As measured, Ba2GeSe4 (P21/m) has a volume of 30.72 Å³/atom (diffraction).
Q: What does DFT (PBE) give for Ba2GeSe4 [No. 11]?
A: The atomic volume is 31.9 Å^3/atom.

Q: What does r²SCAN+D4 give for C2H6SBr4 [No. 11]?
A: The atomic volume is 18.0 Å^3/atom.

Q: What does r2SCAN meta-GGA give for MnCoNi2 [I4/mmm]?
A: The atomic volume is 11.4 Å^3/atom.

Q: What does r2SCAN meta-GGA give for Ti2PbN [P63/mmc]?
A: The atomic volume is 15.2 Å^3/atom.

Q: What does DFT (PBE) give for PdSrO3 [No. 63]?
A: The atomic volume is 12.6 Å^3/atom.

Q: What does r2SCAN meta-GGA give for LiBe2P2N5 [Cmc21]?
A: The atomic volume is 8.3 Å^3/atom.

Task: estimate the r2SCAN meta-GGA result for RaCo2ThO6 [P4/mmm] (no spin).
Answer: atomic volume 11.5 Å^3/atom

Task: estimate the r²SCAN+rVV10 result for As4TeSe5 [No. 2].
Answer: atomic volume 26.9 Å^3/atom

Q: What does r²SCAN+rVV10 give for Al2CaSe4 [No. 66]?
A: The atomic volume is 24.9 Å^3/atom.

Q: What does HSE06 hybrid DFT give for NaO4 [No. 12]?
A: The atomic volume is 13.9 Å^3/atom.

Q: What does r2SCAN meta-GGA give for MgSc2C [No. 164]?
A: The atomic volume is 19.2 Å^3/atom.

In the lab, Rh2MoO6 (P42/mnm) shows a volume of 10.68 Å³/atom (diffraction).
Task: estimate the DFT (PBE) result for Rh2MoO6 [P42/mnm].
Answer: atomic volume 10.9 Å^3/atom

Task: estimate the r2SCAN meta-GGA result for FeCaN2 [No. 33].
Answer: atomic volume 13.4 Å^3/atom

Task: estimate the r²SCAN+D4 result for Zr2Te3I4 [No. 8].
Answer: atomic volume 37.9 Å^3/atom

Task: estimate the DFT (PBEsol) result for Hf3BN [No. 11].
Answer: atomic volume 14.2 Å^3/atom

Q: What does DFT (PBE) give for HgPdDy [No. 189]?
A: The atomic volume is 21.8 Å^3/atom.